We ran MACE-MPA-0 (machine-learned potential) on MnNi4 [R-3m] and found that its lowest optical phonon at the zone centre (negative if imaginary) is 80.90 cm⁻¹.
We ran DFT (PBEsol) on tetragonal BaTiO3 [P4mm] (+0.5% biaxial strain in the (100) plane) and found that its volume is 12.7 Å³ per atom. As measured, unstrained BaTiO3 (P4mm) has a volume of 12.86 Å³/atom (diffraction).
When a 2D sheet of BiSbSeTe2 (biaxial in-plane strain ε = +0.5%) is calculated with DFT (PBEsol), the mean distance to the nearest neighbour is 2.967 Å, the height between the outermost atoms is 7.260 Å, the shortest distance from Te to its first shell of neighbours is 2.983 Å and the longest distance from Te to its first shell of neighbours is 3.223 Å.
We ran DFT (PBE) on LiPbSi [P63/mmc] (in the unit cell of LiPbGe) (remark: doubtful) and found that its density of states within about 0.2 eV of the Fermi level is 0.429 states/eV per atom.
We ran DFT (PBE) on KNaH2Te2 [Pm] (uniaxial [010] strain of +1.2%) and found that its hole mass (harmonic mean over directions) is 0.642 m_e, its energy relative to the unstrained cell is -0.064 meV/atom and its uniaxial stress, positive in tension is -0.009 GPa.
We ran GFN1-xTB (tight binding) on Al6P4AsSb [Cm] and found that its volume is 21.9 Å³ per atom.
We ran PBE+D3(BJ) on Sn2S2SeTe [P3m1] (-2% biaxial strain parallel to (0001)) and found that its volume is 24.6 Å³ per atom.
When PbTi2SnO6 [P4/mmm] is calculated with HSE03, the calculated band gap is 2.05 eV.
We ran r2SCAN meta-GGA on CuCaP [P-62m] and found that its density is 4.269 g/cm³, its mean distance to the nearest neighbour is 2.661 Å, its lattice constant a is 6.658 Å, its lattice constant c is 4.092 Å and its mean distance from the Cu site to its 12 nearest neighbours is 2.892 Å.
When wurtzite InN [P63mc] (-2% biaxial strain in the (10-10) plane) is calculated with PET-OMat-S (machine-learned potential), the lowest optical phonon at the zone centre (negative if imaginary) is 86.02 cm⁻¹.
We ran CHGNet 0.3.0 (machine-learned potential) on TiGe [F-43m] and found that its volume is 26.0 Å³ per atom.
When ordered In0.25Ga0.75Sb [I-42m] (atomic ordering with I-42m symmetry) is calculated with r2SCAN meta-GGA, the volume is 30.4 Å³ per atom.